AM05+SOC gives trigonal PbCd3S2Te2 in P3m1, #156 (remark: doubtful: the gap is so narrow that the bands may be crossed or inverted) a calculated electronic band gap of 0.11 eV.
TM predicts that triclinic Cs2SeSO5 in P1, #1 has a calculated electronic band gap of 3.73 eV.
HSEsol predicts that cubic ZrFeRhGa in F-43m, #216 (+1.5% biaxial strain in the (001) plane, other dimensions held) (remark: doubtful) has a calculated electronic band gap of 0.71 eV.
DSH predicts that tetragonal YScInN3 in I4mm, #107 (+1.6% biaxial strain in the (001) plane, other dimensions held) has a calculated electronic band gap of 1.92 eV.
HSEsol predicts that tetragonal Na2TlPO4 in I-42m, #121 has a calculated electronic band gap of 4.71 eV.
Experiment gives PtTe2 (1T monolayer, P-3m1) a band gap of 0.51 eV (monolayer, film, scanning tunneling spectroscopy). SCAN+rVV10 gives PtTe2 in I4/mmm a calculated electronic band gap of 0.00 eV.
HISS gives tetragonal CdSc4Zr in P4/mmm, #123 a calculated electronic band gap of 0.00 eV.
In the lab, CuS2 (Pa-3) shows a band gap of 0 eV (a metal, no gap). HISS predicts that CuS2 in Pnnm has a calculated electronic band gap of 0.00 eV.
In the lab, Ti2InN (Cr2AlC type, P63/mmc) shows a band gap of 0 eV (a metal, no gap). HSE06 hybrid DFT predicts that rhombohedral Ti2InN in R-3m, #166 has a calculated electronic band gap of 0.00 eV.
HSE06 hybrid DFT predicts that monoclinic Li4HCl2Br in P2/m, #10 has a calculated electronic band gap of 5.03 eV.
GGA-PBEsol predicts that monoclinic Na2AcYS4 in P2/m, #10 (at 6 GPa) has a calculated electronic band gap of 1.98 eV.
HISS predicts that Hg3MgSSe3 in Pm has a calculated electronic band gap of 1.03 eV.